DFT results

At the MACE-MPA-0 (machine-learned potential) level, β-Cu2HgI4 in I-42m (+1.2% biaxial strain in the (100) plane) shows a volume of 35.8 Å³ per atom. Experiment gives unstrained Cu2HgI4 (I-42m) a volume of 32.45 Å³/atom (diffraction). At the PBEsol level, ordered AgGa₀.₅Al₀.₅O₂ in C2/m (remark: doubtful) shows a mean electronic relative permittivity of 6.151 and a long-wavelength refractive index (mean over directions) of 2.480. At the r2SCAN level, wurtzite GeC shows a calculated band gap of 2.70 eV. According to PBEsol, Ti₃SiO₈ in P2/m has a hole mass (harmonic mean over directions) of 1.994 m_e. At the PBEsol level, CuLaNb₂O₇ in I4̄m2 shows a formation energy of -2.58 eV per atom. According to r²SCAN+rVV10, ScBiSe₂Te in R3m (remark: doubtful: it includes the strain energy of another functional's geometry) has a formation energy of -1.10 eV per atom. According to PBEsol, Ga₂S₃ in R3̄c (+3.6% biaxial strain in the (0001) plane) (remark: without LO-TO splitting) has a highest zone-center phonon frequency of 343 cm⁻¹. Experiment gives unstrained Ga2S3 (Cc) a highest zone-centre phonon of 407 cm⁻¹ (powder, Raman scattering). According to GFN1-xTB (tight binding), GeSi₃C₃Sn in P3m1 (+3% biaxial strain in the (0001) plane) has an energy relative to the unstrained cell of 19.37 meV/atom and a mean in-plane stress, positive in tension of 7.509 GPa. According to r2SCAN, β-SrCN₂ has a volume of 17.2 Å³ per atom. Measurements on it find a volume of 17.12 Å³/atom (293 K, diffraction). According to r2SCAN, Cd₆STe₅ in P4̄m2 has a volume of 33.4 Å³ per atom. According to MACE-MPA-0 (machine-learned potential), ordered Hf₀.₂₅Zr₀.₂₅Ti₀.₅N in Cmme has a shear modulus (Hill average) of 130.4 GPa, a Young's modulus (Hill average) of 334.7 GPa, a highest zone-centre vibration of the computed cell of 593.1 cm⁻¹, an energy relative to the I-4m2 order of -8.588 meV/atom, a Poisson's ratio (Hill average) of 0.284 and a longitudinal speed of sound in a polycrystal of 7.323 km/s. At the HSE06 level, Rb2PtF6 in P-3m1 shows a calculated smallest direct gap of 4.776 eV.